First-principles data

1. EuH2 (space group Fm-3m): r²SCAN calculated electronic band gap 0.00 eV; vs measured: EuH2 (Pnma): band gap = 1.85 eV (optical absorption)
2. Cr3TaCN3 (space group P3m1), -1.6% uniaxial deformation along [0001]: WC calculated electronic band gap 0.00 eV
3. SrZrO3 (space group Amm2): HSE06@PBE calculated electronic band gap 5.45 eV
4. CoAgC2 (space group Amm2), in the CoAgB2 lattice: PBE calculated electronic band gap 0.00 eV
5. orthorhombic Ca3NAs: HSE06@PBE calculated electronic band gap 1.91 eV
6. Ga3P2As (space group P3m1): HSE06 calculated electronic band gap 1.68 eV
7. FeAsS (space group P21/c), +4.5% shear strain between [100] and [010]: GW (G0W0@PBE) calculated electronic band gap 0.95 eV; vs measured: unstrained FeAsS (P21/c): band gap = 0.78 eV
8. InAlPSb (space group Pmm2), +1.5% uniaxial deformation along [100]: optB88-vdW calculated electronic band gap 0.26 eV
9. SbAs (space group Pm-3m): PBEsol calculated electronic band gap 0.00 eV; vs measured: SbAs (R3m): band gap = 0 eV (metallic, no gap)
10. Sn4C9Si3 (space group P3m1), at 8 gigapascals: rVV10 calculated electronic band gap 0.00 eV
11. ZrSnSe3Te, sheet: PBEsol calculated electronic band gap 0.00 eV
12. GeSi4C5 (space group P3m1), in the SnSi4C5 lattice: LDA calculated electronic band gap 1.50 eV
13. Pb3ZrTi2O9 (space group Cmmm): LDA calculated electronic band gap 2.01 eV
14. Pb3SnSe4 (space group P4/mmm), uniaxial strain ∥ [110]: +2.4%, transverse dimensions constant: HSE06 calculated electronic band gap 0.45 eV
15. La2Cl3Br3 (space group Pm), [010]–[001] shear strain: +3.6%: PBE0 calculated electronic band gap 5.68 eV
16. HgI2, sheet, on the lattice of CdI2: PBE calculated electronic band gap 1.44 eV
17. MgCdAlGa3O8 (space group R3m): HSE06@PBE calculated electronic band gap 4.15 eV
18. OsGe (space group P213), in the OsSi lattice: HSE06 calculated electronic band gap 0.85 eV
19. MoC (space group P4/nmm), at 10 gigapascals: PBE calculated electronic band gap 0.00 eV; vs measured: MoC (phase not stated) at ambient pressure: band gap = 0 eV (a metal, no gap)
20. SrAl2TiO6 (space group P4/mmm): PBEsol0 calculated electronic band gap 1.92 eV
21. cubic Sr2MgWO6: PBE0@PBE calculated electronic band gap 5.35 eV; vs measured: Sr2MgWO6 (I4/m): optical gap = 3.6 eV (at room temperature, from the onset of optical absorption)
22. KAlTe2 (space group I4/mcm), (001)-plane biaxial strain: +1%: WC calculated electronic band gap 1.65 eV
23. CsRbTiCl6 (space group F-43m): PW91 calculated electronic band gap 2.22 eV
24. Mg2SnSiSb4 (space group I-4): PBE0 calculated electronic band gap 1.92 eV
25. TiSiN2O (space group Cc): LDA calculated electronic band gap 2.40 eV
26. Zr2Ti4NbN7 (space group R-3m), ε_biax = +1.5% in the (0001) plane, all other strains zero: r2SCAN+rVV10 calculated electronic band gap 0.00 eV
27. HfZr3O8 (space group Amm2): PBEsol calculated electronic band gap 4.08 eV
28. In3Al3N2As4 (space group P3m1), at 1.5 gigapascals: PBEsol calculated electronic band gap 0.00 eV
29. Ru2Cl5Br (space group Amm2), (001)-plane biaxial strain: -3%: rev-vdW-DF2 calculated electronic band gap 0.00 eV
30. Ta2As3P (space group Cm), uniaxial strain ∥ [001]: +2%, transverse dimensions constant: WC calculated electronic band gap 0.00 eV
31. BeZnO2 (space group P3m1), uniaxial strain ∥ [1-100]: -1.5%, transverse dimensions constant: PBE0@PBE calculated electronic band gap 4.69 eV
32. PbZnSe2 (space group Cm): rev-vdW-DF2 calculated electronic band gap 0.56 eV